PBE+D3(BJ) gives a sheet of GeSSe (P3m1) (3 layers) a calculated E$_{gap}$ of 0.0 eV.
Measurements on bulk FeAl (Pm-3m) find a band gap of 0 eV (metallic, no gap). DFT-LDA predicts that the (110) surface of FeAl (Pm-3m) (10.3 Å film) has a calculated E$_{gap}$ of 0.0 eV.
rSCAN gives a free-standing 2D crystal of Mo2SeSTe2 a calculated E$_{gap}$ of 1.4 eV.
vdW-DF-C09 gives a trigonal RuCo$_{2}$(0001) slab (P$\bar{3}$m1) (thickness t = 18.7 Å) a calculated E$_{gap}$ of 0.0 eV.